crystal	space group	case	theory	result	measured
orthorhombic WO₃	Pbcn	(001) plane strained biaxially by -2%	HSEsol	calculated smallest direct gap 2.671 eV	unstrained WO3 (P21/c): smallest direct gap 3.5 eV (direct optical gap, photoelectrochemical)
hexagonal GaInO₃	P6₃/mmc	-	optB88-vdW	calculated smallest direct gap 1.439 eV	GaInO3 (β-Ga2O3 type, C2/m): band gap 3.3 eV (approximate)
PbB₂ZrO₆	R3̄	external pressure of 12 GPa	DD-r2SCANH	calculated smallest direct gap 6.167 eV	-
BiSr₂PO₆	Cmc2₁	-	mBJ	calculated smallest direct gap 4.604 eV	-
AgAuC₄P₄	P2/c	-	N12-SX	calculated smallest direct gap 1.875 eV	-
SnIn₂GeO₇	Cm	-	DFT (PBEsol)	calculated smallest direct gap 1.743 eV	-
SrBrCl	Cmmm	-	HSE06@PBE	calculated smallest direct gap 6.037 eV	-
AlAgTe₂	I4̄2d	-	HSE06 hybrid DFT	calculated smallest direct gap 2.074 eV; hole mass (harmonic mean over directions) 0.332 m_e	band gap 2.35 eV
SnCdNaKS₄	I4̄	-	DFT-LDA	calculated smallest direct gap 1.800 eV	-
y-Y₂Si₂O₇	-	(001) plane strained biaxially by -1%	HSE06 hybrid DFT	calculated smallest direct gap 7.206 eV	-
pyrochlore Sn₂Bi₂O₇	-	uniaxially strained by -1% along [110]	M08-SO	calculated smallest direct gap 6.637 eV; median energy of the optical transitions 10.37 eV	-
Ti₂ZnSrN₄	P4mm	-	r2SCAN meta-GGA	calculated smallest direct gap 0.731 eV	-
Mg₂SbAs₃	Cmc2₁	external pressure of 1.5 GPa	M08-HX	calculated smallest direct gap 3.595 eV	-
BSe	R3̄m	-	r2SCAN+rVV10	calculated smallest direct gap 3.257 eV	-
Ba3Sb2P4	C2/c	-	HSE06 hybrid DFT	calculated smallest direct gap 0.926 eV	-
W₄S₆TeSe	P1	-	HSE06+D3(BJ)	calculated smallest direct gap 2.025 eV	-